At the hybrid DFT (HSE06) level, LiNbO3-type MgTiO3 (R3c) shows a computed band gap Eg of 5.13 eV. In experiments on MgTiO3 (R-3), the band gap is 3.7 eV (298 K). According to DFT (PBEsol), BaSrSe2O6 (R-3) (+0.5% uniaxial strain along [1-100]) has a computed band gap Eg of 4.22 eV. At the revM06 level, SiP (P-3m1) (-1% biaxial strain in the (0001) plane) shows a computed band gap Eg of 2.27 eV. When unstrained SiP (Cmc21) is measured, the band gap is 1.71 eV. At the optB88-vdW level, hexagonal GaP shows a computed band gap Eg of 1.28 eV. In the lab, GaP (P63mc) shows a band gap of 2.19 eV (nanostructure, film, 10 K, photoluminescence excitation).